[DFT-HSE06] NbCu2 (space group Immm, #71): calculated energy gap = 0.00 eV
[DFT-r2SCAN] Mn4PtPd2Ni3 (space group P4mm, #99): lowest zone-centre optic mode frequency (negative when imaginary) = 61.06 cm⁻¹
[MACE-MPA-0 (machine-learned potential)] YTi2Co3 (space group P4/mmm): lowest zone-centre optic mode frequency (negative when imaginary) = 76.36 cm⁻¹
[DFT-HSE06] Ti2Co3NiSiGe3 (space group P1, #1), -2% uniaxial strain along [100]: electronic density of states near the Fermi level (within about 0.2 eV) = 0.394 states/eV per atom, E(ε) − E(0) = 4.565 meV/atom, uniaxial stress σ (positive in tension) = -5.765 GPa
[DFT-HSE06] Tl2TeO2F4 (space group I4/m, #87): formation energy per atom = -1.64 eV/atom
[r2SCAN+D3(BJ)] O (space group P4_12_12, #92), at 6 GPa: volume = 12.1 A^3/atom
[DFT-PBEsol] TaIr3Ga2 (space group P4/mmm), at 5 GPa: electronic density of states near the Fermi level (within about 0.2 eV) = 0.271 states/eV per atom, Voigt–Reuss–Hill shear modulus = 122.7 GPa, VRH-averaged elastic modulus E = 322.7 GPa, elastic stiffness c12 = 166.7 GPa, elastic stiffness c13 = 226.1 GPa, elastic stiffness c33 = 409.3 GPa
[DFT-r2SCAN] NaCuBrI (space group P3m1, #156) (remark: doubtful): hole effective mass mh* harmonically averaged over directions = 0.711 m0
[DFT-r2SCAN] SrZn5Te6 (space group C2/m, #12): average distance from the Zn site to its 6 nearest neighbors = 2.999 Å
[r2SCAN+D3(BJ)-ATM] Ca6SO2Br6 (space group P-31m): hole effective mass mh* harmonically averaged over directions = 1.244 m0
[DFT-PBEsol] monoclinic ZrO2 (space group P21/c): calculated Eg (direct) = 3.627 eV [experimental value: smallest direct gap = 5.3 eV (monoclinic, electron energy loss spectroscopy)]
[DFT-r2SCAN] V4Cd5O12 (space group C2/c, #15): net magnetic moment μ = 0.29 μ_B/atom
[DFT (LDA)] MgMnGe (space group P4/nmm, #129): electronic density of states near the Fermi level (within about 0.2 eV) = 0.561 states/eV per atom, spin polarisation near the Fermi level = 0.66 %, highest spin magnetic moment among all atomic sites = 1.824 μ_B [experimental value: ordered moment = 3.3 μB (for Mn, give or take 0.1, if the moments lie in the basal plane, at 2 K, by neutron diffraction)]
[BLYP] CaRhO6Br (space group P312), +2.4% biaxial strain in the (0001) plane, other dimensions held (remark: doubtful: the gap is so narrow that the bands may be crossed or inverted): calculated Eg (direct) = 0.230 eV
[r2SCAN+D3(BJ)] SbGaSeTe2 (space group R3m, #160), at 1 GPa: volume change = -3.087 %
[DFT-PBEsol] NbNO5 (space group P4/nmm, #129): me* = 0.71 m0
[DFT-PBEsol] Sr3SiO (space group Imma, #74), +1% biaxial strain in the (100) plane, other dimensions held (remark: doubtful: the gap is so narrow that the bands may be crossed or inverted): calculated energy gap = 0.09 eV [experimental value: unstrained Sr3SiO (Pnma): band gap = 0.84 eV (powder, diffuse reflectance)]
[DFT-r2SCAN] Ti3MoAl2 (space group P-3m1, #164): a = 4.478 Å, length of lattice vector c = 5.512 Å, crystallographic density Dx = 5.092 g/cc, mean nearest-neighbor separation = 2.692 Å, shortest Ti–neighbor distance in the first coordination shell = 2.659 Å, longest center-to-vertex distance in the Ti coordination polyhedron = 3.237 Å
[DFT-PBEsol] Na2ZnSnSe4 (space group I-42m, #121): volume = 23.4 A^3/atom
[DFT-r2SCAN] Si7C3 (space group Cm, #8): formation energy per atom = 0.27 eV/atom
[DFT-PBEsol] Co2C (space group P-31m): calculated energy gap = 0.00 eV
[PET-OMAD-S (machine-learned potential)] Ta3Pt4 (space group I4/mmm): formation energy per atom = -0.68 eV/atom
[AM05] LuAuSSe (space group C2/m, #12): me* = 0.16 m0
[DFT-r2SCAN] Sc3Ni2Cu (space group P-3m1, #164), -2.4% biaxial strain in the (0001) plane, other dimensions held: calculated energy gap = 0.00 eV
[DFT-HSE06] RuNi3Cu4 (space group P-4m2): electronic density of states near the Fermi level (within about 0.2 eV) = 0.246 states/eV per atom, spin polarisation near the Fermi level = 7.19 %, highest spin magnetic moment among all atomic sites = 1.718 μ_B
[DFT-r2SCAN] FeRuPt4Ni4 (space group P4mm, #99): formation energy per atom = -0.08 eV/atom
[DFT-HSE06] TaRhAu (space group I4mm, #107): electronic density of states near the Fermi level (within about 0.2 eV) = 0.411 states/eV per atom, mean carrier speed at the Fermi energy = 4.759 10⁵ m/s
[SG4] Sb3Se3O (space group P6_3/m, #176) (remark: doubtful): electronic density of states near the Fermi level (within about 0.4 eV) = 0.302 states/eV per atom
[MN15] ordered Ge0.25Si0.75 (space group P-4m2, #115): calculated Eg (direct) = 2.334 eV
[r2SCAN+D3(BJ)] MoSSe (space group Pm): me* = 0.66 m0
[DFT-PBEsol] RbCuF6 (space group R-3, #148): formation energy per atom = -1.43 eV/atom
[PET-OMat-S (machine-learned potential)] BaMg2Ag3 (space group P4/mmm, #123): volume = 23.2 A^3/atom